In experiments on unstrained Pt (Fm-3m), the volume is 15.09 Å³/atom (diffraction). DFT-PBEsol gives Pt (Fm-3m) (-1.6% uniaxial strain along [110]) a cell volume per atom of 15.0 A^3/atom.
PET-OMAD-S (machine-learned potential) predicts that half-Heusler ScAuSn (F-43m, cubic) has a K0 of 94 GPa.
DFT-PBEsol predicts that tetragonal BaRu2P2 (I4/mmm, tetragonal) has a crystal density of 6.927 g/cm^3, an average nearest-neighbor distance of 2.522 angstrom, an a of 4.015 angstrom, a cell length c of 11.94 angstrom and an average distance from the Ba site to its 16 nearest neighbors of 3.493 angstrom.
DFT (LDA) gives InBNP (R3m) (remark: doubtful: so small a gap may close between the k-points) a computed bandgap energy of 0.05 eV.
DFT-PBEsol predicts that monoclinic ordered MgTe0.75Se0.25 (Cm, monoclinic) has a formation energy per atom of -0.91 eV/atom.
DFT-PBEsol gives tetragonal AlBAs2 (P-4m2, tetragonal) (at 2 gigapascals) an a of 3.621 angstrom, a cell length c of 5.392 angstrom, a crystal density of 4.406 g/cm^3, an average nearest-neighbor distance of 2.201 angstrom, a distance from arsenic to the closest atom in its first coordination shell of 2.138 angstrom and a maximum first-shell As–neighbour separation r_max of 2.390 angstrom.
PET-OMAD-S (machine-learned potential) gives CuTlTe2 (I-42d) a modulus of rigidity (Hill average) of 15.50 GPa, a Young's modulus (Voigt–Reuss–Hill average) of 41.69 GPa, a C11 of 56.29 GPa, a C12 of 39.11 GPa, a C13 of 38.77 GPa and a C33 of 57.33 GPa.
In experiments on CdS (cubic, F-43m) at ambient pressure, the density is 4.82 g/cm³. In experiments on CdS (β (cubic), F-43m) at ambient pressure, a = 5.818 Å. DFT-PBEsol predicts that zinc-blende CdS (F-43m, cubic) (at 1 gigapascals) has an a of 5.787 angstrom, a crystal density of 4.950 g/cm^3, an average nearest-neighbor distance of 2.506 angstrom, a distance from sulfur to the closest atom in its first coordination shell of 2.506 angstrom, a maximum first-shell S–neighbour separation r_max of 2.506 angstrom and a volumetric change of -1.518 %.
In the lab, MgAu (Pm-3m) shows a volume of 17.31 Å³/atom (diffraction). DFT-PBE gives B2 MgAu a cell volume per atom of 18.1 A^3/atom.
DFT-PBEsol gives tetragonal CaAgTeF (P4/nmm, tetragonal) a modulus of rigidity (Hill average) of 26.36 GPa, a Young's modulus (Voigt–Reuss–Hill average) of 68.99 GPa, a C11 of 102.0 GPa, a C12 of 41.50 GPa and a C13 of 45.29 GPa.
DFT-PBE gives 1T-PdTe2 (remark: without LO-TO splitting) an ω_max(Γ) of 178 cm-1.
In the lab, LuPO4 (I41/amd) shows a bulk modulus of 169.3 GPa (Hill average of elastic constants measured by Brillouin scattering). PET-OMAD-S (machine-learned potential) gives zircon-type LuPO4 a K0 of 116 GPa.
DFT (r2SCAN) predicts that cubic KTaS3 (Pm-3m, cubic) has a crystal density of 4.628 g/cm^3, an average nearest-neighbor distance of 2.621 angstrom, an a of 4.841 angstrom and an average distance from the S site to its 2 nearest neighbors of 2.421 angstrom.
When CsBr (Pm-3m) is measured, the band gap is 7.3 eV. r²SCAN0 gives rock-salt CsBr (Fm-3m, cubic) a computed bandgap energy of 6.61 eV.
DFT (r2SCAN) gives monoclinic CuAl (P2/m, monoclinic) (with the lattice vectors of AgAl) a density of electronic states g(E) within roughly 0.2 eV on either side of the Fermi level of 0.371 states/eV per atom.
DFT (r2SCAN) gives tetragonal LiAlGe (P4/nmm, tetragonal) a crystal density of 3.234 g/cm^3, an average nearest-neighbor distance of 2.614 angstrom, an a of 4.036 angstrom, a cell length c of 6.718 angstrom and an average distance from the Li site to its 13 nearest neighbors of 3.139 angstrom.